{"formula": "Ti2ZnSn", "sg": "Pmmm", "case": "neutral Zn vacancy, 32-atom cell", "xc": "r²SCAN", "DOS within ~0.4 eV of E_F [states/eV per atom]": 0.727}
{"formula": "gold", "case": "substitutional Ag impurity, 1 out of 27", "xc": "PBE+D3(BJ)", "remark": "doubtful", "DOS within ~0.4 eV of E_F [states/eV per atom]": 0.343}
{"formula": "nickel", "xc": "GGA-PBE", "DOS within ~0.4 eV of E_F [states/eV per atom]": 1.553, "spin polarization P close to the Fermi level [%]": -67.90, "largest single-site spin moment (m_max) [μ_B]": 0.668, "lab value": "ordered moment = 0.6 μB (for Ni, reduced to saturation at 0 K)"}
{"formula": "BaCu3Ga4", "sg": "P4/mmm", "xc": "GGA-PBE", "DOS within ~0.4 eV of E_F [states/eV per atom]": 0.447}
{"formula": "MoNb2ReS8", "sg": "Pmm2", "xc": "GFN1-xTB (tight binding)", "remark": "doubtful: it relaxed to a cell whose proportions differ from the given one's by over 8%", "DOS within ~0.4 eV of E_F [states/eV per atom]": 0.649, "maximum phonon frequency at Γ (simulation cell) [cm-1]": 363.5}
{"formula": "C4NbTaTi2", "sg": "R3m", "case": "neutral Ta-on-Nb antisite defect, supercell of 32 atoms", "xc": "DFT-LDA", "DOS within ~0.4 eV of E_F [states/eV per atom]": 0.306}
{"formula": "TiNb2N3", "sg": "P21/m", "xc": "r²SCAN", "DOS within ~0.4 eV of E_F [states/eV per atom]": 0.369}
{"formula": "MgSe2", "sg": "P6_3/mmc", "xc": "r²SCAN", "DOS within ~0.4 eV of E_F [states/eV per atom]": 0.103}